crystal & symmetry & system & experiment & method & computed E_g [eV] \\
\hline
indium gallium aluminum phosphide In3Ga2AlP6 & Pm & - & - & HSE06@PBE & 1.90 \\
intermetallic Ti4NbCu3 & P4/mmm & - & - & DFT-PBEsol & 0.00 \\
AsBi2PSc4 & P2/m & P2/m order with 46% unlike pairs & - & DFT-PBEsol & 0.00 \\
C8H6O2 & P21/c & - & - & rVV10 & 2.64 \\
indium sulfide InS & Pm-3m & - & InS (Pnnm): band gap = 1.9 eV (single crystal, 300 K, optical measurements) & MS0 & 0.00 \\
AsF6NO2 & C2/m & at 1 GPa & - & HSE06+D3 & 6.08 \\
Pb4SSe2Te & C2/m & +1.5% biaxial strain in the (001) plane & - & DFT-PBEsol & 0.34 \\
CaGa2Se2Te2 & Cccm & +3.6% biaxial strain in the (001) plane, other dimensions held & - & DFT-HSE06 & 1.79 \\